Simulation summary

Compound & Space group & System & experiment & Method & Remark & Result \\
\hline
NbSSe & - & freestanding sheet, biaxially strained in plane by -1% & - & DFT (r2SCAN) & - & near-Fermi-level density of states (DOS, window half-width ≈ 0.2 eV) 0.892 states/eV per atom \\
L12 Fe3Ga & Pm-3m & - & Fe3Ga (Fm-3m): ordered moment 2.5 μB (for Fe) & DFT-PBEsol & - & near-Fermi-level density of states (DOS, window half-width ≈ 0.2 eV) 0.517 states/eV per atom; Fermi velocity averaged over the Fermi surface 2.614 10⁵ m/s; spin polarization near E_F -10.69 %; largest local spin magnetic moment μ_spin 2.303 Bohr magnetons \\
hexagonal Ag2O & - & ε_biax = +3% in the (0001) plane & - & PBEsol+SOC & - & near-Fermi-level density of states (DOS, window half-width ≈ 0.2 eV) 0.576 states/eV per atom; Fermi velocity averaged over the Fermi surface 4.019 10⁵ m/s \\
B2 AlFe & - & 5 GPa & AlFe (Pm-3m) at ambient pressure: ordered moment 0 μB (for Fe) & DFT (r2SCAN) & - & near-Fermi-level density of states (DOS, window half-width ≈ 0.2 eV) 0.980 states/eV per atom; Fermi velocity averaged over the Fermi surface 3.373 10⁵ m/s; spin polarization near E_F -81.45 %; largest local spin magnetic moment μ_spin 0.805 Bohr magnetons \\
SnZrTe4 & P3m1, No. 156 & ε_biax = -1.6% in the (0001) plane & - & PBE+D3(BJ) & - & near-Fermi-level density of states (DOS, window half-width ≈ 0.2 eV) 0.452 states/eV per atom; E(ε) − E(0) 3.899 meV atom⁻¹; ⟨σ_∥⟩ (tension positive) -1.252 GPa \\
SbFeO2S & Pmm2 & - & - & rev-vdW-DF2 & - & near-Fermi-level density of states (DOS, window half-width ≈ 0.2 eV) 0.410 states/eV per atom; spin polarization near E_F -7.47 %; largest local spin magnetic moment μ_spin 2.510 Bohr magnetons \\
Pt3IrSi4 & Pm, No. 6 & - & - & DFT (LDA) & - & near-Fermi-level density of states (DOS, window half-width ≈ 0.2 eV) 0.246 states/eV per atom \\
Ni2NBr & P3m1 & at 20 GPa & - & DFT-PBE & - & near-Fermi-level density of states (DOS, window half-width ≈ 0.2 eV) 0.924 states/eV per atom \\
PtTaTe4 & P2/m, No. 10 & - & - & RPBE & - & near-Fermi-level density of states (DOS, window half-width ≈ 0.2 eV) 0.595 states/eV per atom \\
FeTiSr2O6 & Fm-3m, No. 225 & using the Sr2HfFeO6 cell parameters & - & DFT (r2SCAN) & doubtful & near-Fermi-level density of states (DOS, window half-width ≈ 0.2 eV) 0.145 states/eV per atom; spin polarization near E_F 99.77 %; largest local spin magnetic moment μ_spin 3.491 Bohr magnetons \\
ZrTiN2 & P-6m2 & -0.75% biaxial strain in the (0001) plane & - & DFT (r2SCAN) & - & near-Fermi-level density of states (DOS, window half-width ≈ 0.2 eV) 0.288 states/eV per atom; E(ε) − E(0) 2.653 meV atom⁻¹; ⟨σ_∥⟩ (tension positive) -4.693 GPa \\
AlTa3ZrC5 & R3m, No. 160 & - & - & LAK & - & near-Fermi-level density of states (DOS, window half-width ≈ 0.2 eV) 0.199 states/eV per atom \\
AgMo & Cmmm, No. 65 & ε_biax = -1% in the (100) plane & - & RPBE & - & near-Fermi-level density of states (DOS, window half-width ≈ 0.2 eV) 0.729 states/eV per atom; Fermi velocity averaged over the Fermi surface 5.484 10⁵ m/s \\
CoFeB2 & Pmn21, No. 31 & - & - & DFT-PBE & - & near-Fermi-level density of states (DOS, window half-width ≈ 0.2 eV) 0.603 states/eV per atom; spin polarization near E_F -66.27 %; largest local spin magnetic moment μ_spin 1.254 Bohr magnetons \\
PbPt6Sb & P4/mmm, No. 123 & - & - & RPBE & doubtful & near-Fermi-level density of states (DOS, window half-width ≈ 0.2 eV) 0.550 states/eV per atom \\
Nb3TaN4 & Pm, No. 6 & - & - & DFT-PBE & - & near-Fermi-level density of states (DOS, window half-width ≈ 0.2 eV) 0.297 states/eV per atom \\
Si2CN & R-3m, No. 166 & - & - & optB88-vdW & - & near-Fermi-level density of states (DOS, window half-width ≈ 0.2 eV) 0.151 states/eV per atom; Fermi velocity averaged over the Fermi surface 11.16 10⁵ m/s \\
Ge3C2 & Imm2, No. 44 & 4 GPa & - & DFT (LDA) & - & near-Fermi-level density of states (DOS, window half-width ≈ 0.2 eV) 0.136 states/eV per atom \\
NbReS4 & P-6m2 & - & - & DFT (LDA) & - & near-Fermi-level density of states (DOS, window half-width ≈ 0.2 eV) 0.717 states/eV per atom; largest local spin magnetic moment μ_spin 0.000 Bohr magnetons \\
SnCuO2 & P4mm, No. 99 & ε_biax = -2.4% in the (001) plane & - & r²SCAN+D3(BJ) & doubtful & near-Fermi-level density of states (DOS, window half-width ≈ 0.2 eV) 0.227 states/eV per atom \\
Ag3Sb & Pmm2 & - & - & WC & - & near-Fermi-level density of states (DOS, window half-width ≈ 0.2 eV) 0.275 states/eV per atom; Fermi velocity averaged over the Fermi surface 9.289 10⁵ m/s \\
bcc Fe & Im-3m, No. 229 & - & shear modulus 81.6 GPa (bcc), Young's modulus 207 GPa (annealed), C11 233.1 GPa (single crystal, 298 K, adiabatic) & DFT-PBE & - & near-Fermi-level density of states (DOS, window half-width ≈ 0.2 eV) 0.962 states/eV per atom; Fermi velocity averaged over the Fermi surface 3.961 10⁵ m/s; spin polarization near E_F 47.85 %; G_VRH 86.90 GPa; Young's modulus (Voigt–Reuss–Hill average) 226.8 GPa; elastic stiffness constant C11 279.1 GPa \\
AuCu3-type Sn3La & - & - & - & rSCAN & doubtful & near-Fermi-level density of states (DOS, window half-width ≈ 0.2 eV) 0.568 states/eV per atom; Fermi velocity averaged over the Fermi surface 6.485 10⁵ m/s \\
Mn3Ba2As2O2 & I-4m2, No. 119 & -3% strain along the [110] axis, no transverse cell relaxation & - & DFT-PBE & - & near-Fermi-level density of states (DOS, window half-width ≈ 0.2 eV) 0.412 states/eV per atom; largest local spin magnetic moment μ_spin 3.677 Bohr magnetons \\